{"compound": "HfGe3O8", "space_group": "No. 6", "method": "DFT-PBEsol", "remark": "without LO-TO splitting", "maximum zone-center phonon frequency (no LO-TO splitting) [cm-1]": 902}
{"compound": "AgAl7", "space_group": "Cmmm", "method": "PET-MAD-S 1.6 (machine-learned potential)", "remark": "without LO-TO splitting", "maximum zone-center phonon frequency (no LO-TO splitting) [cm-1]": 345}
{"compound": "SnTiO", "space_group": "No. 156", "method": "PBEsol+DMFT", "maximum dynamically screened moment of a d shell in the paramagnetic state [μ_B]": 0.151, "largest instantaneous d-shell moment m_inst [μ_B]": 1.413, "quasiparticle mass enhancement": 1.239}
{"compound": "Zn4BeSeTe4", "space_group": "No. 44", "method": "DFT-PBEsol", "E_form [eV/atom]": -0.42}
{"compound": "MgNa2SiSe4", "space_group": "No. 121", "method": "N12", "remark": "without LO-TO splitting", "maximum zone-center phonon frequency (no LO-TO splitting) [cm-1]": 419}
{"compound": "wurtzite ZnTe", "space_group": "P63mc", "system": "-2.4% biaxial strain in the (10-10) plane", "method": "DFT-PBEsol", "remark": "doubtful", "orientationally averaged electronic relative permittivity εr,∞": 8.740, "n_avg (long-wavelength limit, mean over directions)": 2.956, "lab value": "unstrained ZnTe (F-43m): electronic permittivity = 7.28; unstrained ZnTe (cubic, F-43m): refractive index = 2.99 (at 633 nm)"}
{"compound": "Sn2YMg", "space_group": "No. 139", "method": "HISS", "remark": "without LO-TO splitting", "maximum zone-center phonon frequency (no LO-TO splitting) [cm-1]": 229}
{"compound": "L12 Fe3Ge", "system": "-2% uniaxial strain along [111]", "method": "BEEF-vdW", "remark": "without LO-TO splitting", "maximum zone-center phonon frequency (no LO-TO splitting) [cm-1]": 286}
{"compound": "PdFeMn2", "space_group": "No. 25", "system": "at 4 GPa", "method": "DFT-PBEsol", "remark": "doubtful", "volume per atom [Å3/atom]": 11.6}
{"compound": "CrCaOTe", "space_group": "No. 31", "method": "DFT-HSE06", "remark": "doubtful", "E_form [eV/atom]": -1.60}
{"compound": "NbCoO3", "space_group": "No. 148", "method": "r2SCAN+rVV10", "remark": "not the ground state", "hole eff. mass (directional harmonic avg.) [m0]": 2.838, "largest local magnetic moment (spin contribution) [μ_B]": 2.112}
{"compound": "delta-Al3Pd2", "space_group": "No. 164", "system": "at 4.5 GPa", "method": "DFT-HSE06", "lowest zone-centre optic mode frequency (negative when imaginary) [cm-1]": 157.7}
{"compound": "SrGeF6", "space_group": "No. 225", "system": "+2.4% biaxial strain in the (111) plane, other dimensions held", "method": "rev-vdW-DF2", "calculated smallest direct gap [eV]": 5.585}
{"compound": "LiMgH3", "space_group": "R3c", "system": "+0.75% shear strain between [11-20] and [1-100]", "method": "DFT-r2SCAN", "strain energy [meV per atom]": 0.058, "τ [GPa]": 0.263}
{"compound": "MoTaNb2", "space_group": "No. 47", "system": "on the lattice of Nb2WMo", "method": "LAK", "density of electronic states g(E) within roughly 0.2 eV on either side of the Fermi level [states/eV per atom]": 1.087, "average Fermi velocity [10⁵ m/s]": 5.654}
{"compound": "NiIrNa2", "space_group": "No. 160", "method": "vdW-DF2", "density of electronic states g(E) within roughly 0.2 eV on either side of the Fermi level [states/eV per atom]": 1.003, "average Fermi velocity [10⁵ m/s]": 1.606, "degree of spin polarisation around EF [%]": -66.18, "largest local magnetic moment (spin contribution) [μ_B]": 0.537}